| Formula | Space group | System | Method | Result | lab value |
|---|---|---|---|---|---|
| SrWO4 | P21/c | - | r²SCAN+rVV10 | bulk modulus K 59 GPa | SrWO4 (scheelite, I41/a): bulk modulus 63 GPa (powder, ADXRD in diamond-anvil cell) |
| trigonal Bi2O6Pb | P-31m | - | DFT-r2SCAN | mass per unit volume 8.30 g/cc; cohesive energy (E_coh) 3.70 eV/atom | - |
| pyrochlore scandium pyrogermanate | - | carriers: electrons | HSE06 with spin-orbit coupling where it matters, over all directions | CBM effective mass 1.96 m0 | - |
| monoclinic scandium sesquisulfide (Sc2S3) | P21/m | - | r²SCAN+rVV10 | bulk modulus K 46 GPa | - |
| triclinic LiSe2Si | P-1 | - | r²SCANh | cell volume per atom 23 Å³/atom | - |
| cubic Ca3O12Si3Y2 | Ia-3d | - | DFT-r2SCAN | formation energy from the elements -3.4 eV/atom | - |
| monoclinic BiK3O | Cm | H_i | r²SCAN+rVV10, against HSE06's band edges | donor ionization energy 0.82 eV; acceptor energy level EA measured from the top of the valence band 0.43 eV; deepest defect level measured from the nearest band edge 0.43 eV; H⁺ interstitial formation energy at the valence band edge 0.58 eV | - |
| monoclinic InO8RbW2 | C2/c | - | DFT-r2SCAN | modulus of rigidity 37 GPa; modulus of elasticity 96 GPa | - |